We ran r2SCAN meta-GGA on C$_{6}$MoSi$_{4}$Ti (space group Pmm2) and found that its wavenumber of the lowest-lying optical phonon at the Brillouin zone centre (negative if imaginary) is 100.8 cm⁻¹.
We ran r2SCAN meta-GGA on the indium aluminum phosphide In$_{3}$Al$_{4}$P$_{7}$ (space group R3m) (+1.2% uniaxial strain parallel to [1$\bar{1}$00]) and found that its V/N is 22.8 Å^3/atom.
We ran r2SCAN meta-GGA on Pb3BeN2O (space group P4/mmm) and found that its wavenumber of the lowest-lying optical phonon at the Brillouin zone centre (negative if imaginary) is -272.6 cm⁻¹.
We ran HSE06 hybrid DFT on the Ca-Ti-Ir compound CaTi$_{2}$Ir$_{2}$ (space group I4/mmm) (remark: without LO-TO splitting) and found that its top zone-centre optical mode is 306 cm⁻¹.
We ran SOGGA on the Ca-Sc-Pt compound CaSc$_{2}$Pt$_{3}$ (space group P4/mmm) and found that its incompressibility is 114 GPa.
We ran HSE06 hybrid DFT on ZrGaAl2 (space group I4/mmm) and found that its V/N is 17.5 Å^3/atom.
We ran HSE06 hybrid DFT on the Mg-Pd-In compound Mg$_{2}$Pd$_{3}$In (space group R$\bar{3}$m) and found that its D(E) averaged from about 0.2 eV below to about 0.2 eV above E$_{F}$ is 0.303 states/eV per atom, its isotropic shear modulus μ (Hill approximation) is 39.95 GPa, its Young's modulus E in the Hill approximation is 105.8 GPa, its elastic constant C$_{11}$ is 155.5 GPa, its elastic constant C$_{12}$ is 57.25 GPa and its elastic constant C$_{13}$ is 71.87 GPa.
When the vanadium gallium carbide V$_{2}$GaC (space group R3m) is calculated with PET-OMat-S (machine-learned potential), the incompressibility is 162 GPa.
We ran DFT (PBEsol) on Ag$_{2}$LiNbS$_{2}$Se$_{2}$ (space group P2) and found that its mean electronic dielectric constant ε$_{∞}$ is 4.828 and its isotropically averaged refractive index n(λ → ∞) is 2.197.
We ran DFT-LDA on Cd$_{2}$Mg$_{4}$S$_{5}$Se (space group R3m) and found that its CBM effective mass is 0.19 m_e.
We ran DFT (PBEsol) on the Mg-Zr-Ru-Au compound MgZrRuAu (space group P4mm) and found that its ρ(300 K) is 25.4 μΩ·cm.
We ran PET-OMAD-S (machine-learned potential) on the Sr-Mg-Au-Ga compound SrMgAu$_{2}$Ga$_{2}$ (space group P$\bar{3}$m1) and found that its V/N is 20.9 Å^3/atom.
When Pb$_{2}$S$_{3}$Sn$_{2}$Te (space group Amm2) is calculated with rVV10, the V/N is 28.2 Å^3/atom.
When the Cd-Ru-Pd-In compound CdRuPdIn (space group F$\bar{4}$3m) is calculated with HSE06 hybrid DFT, the V/N is 16.6 Å^3/atom.
When the mercury hafnium bromide HgHfBr$_{6}$ (space group R$\bar{3}$) is calculated with r2SCAN meta-GGA, the calculated band gap is 1.82 eV.
In experiments on LaAlO3 (R-3c), the band gap is 5.6 eV (single crystal, optical measurement). We ran r2SCAN0 on rhombohedral lanthanum aluminum oxide (space group R$\bar{3}$c) and found that its calculated lowest direct band-gap energy E$_{dir}$ is 6.508 eV.
When the niobium selenide Nb$_{2}$Se$_{5}$ (space group Fdd2) is calculated with r2SCAN meta-GGA (remark: doubtful), the isotropically averaged refractive index n(λ → ∞) is 2.700.
We ran DFT (PBEsol) on the Ag-Ir-Cu compound AgIr$_{2}$Cu (space group P4/mmm) and found that its ρ(300 K) is 20.3 μΩ·cm.
When the barium calcium silver arsenide BaCaAg$_{2}$As$_{2}$ (space group P$\bar{3}$m1) (ε$_{biax}$ = +1% in the (11$\bar{2}$0) plane) is calculated with HSE06 hybrid DFT, the calculated band gap is 0.41 eV.
In the lab, unstrained C (diamond, Fd-3m) shows a band gap of 5.5 eV (300 K). We ran DD-r2SCANH on diamond (carbon) (-2.4% uniaxial strain parallel to [111]) and found that its calculated band gap is 5.59 eV.
When AlAs$_{2}$Ga$_{2}$InSb$_{2}$ (space group Cm) (-3% uniaxial strain parallel to [001]) is calculated with mBEEF, the strain energy is 5.536 meV atom⁻¹ and the uniaxial stress σ (positive in tension) is -2.384 GPa.
When As$_{2}$GaIn$_{2}$Sb (space group P3m1) (+0.8% uniaxial strain parallel to [0001]) is calculated with HSE06 hybrid DFT, the calculated band gap is 0.00 eV.
When the Au-In compound Au$_{3}$In (space group Pmmn) (ε$_{biax}$ = +0.75% in the (001) plane) is calculated with HSE06 hybrid DFT, the calculated band gap is 0.00 eV.
We ran PET-OMAD-S (machine-learned potential) on the Mg-La-Ag compound Mg$_{2}$LaAg (space group F$\bar{4}$3m) and found that its wavenumber of the lowest-lying optical phonon at the Brillouin zone centre (negative if imaginary) is 80.08 cm⁻¹.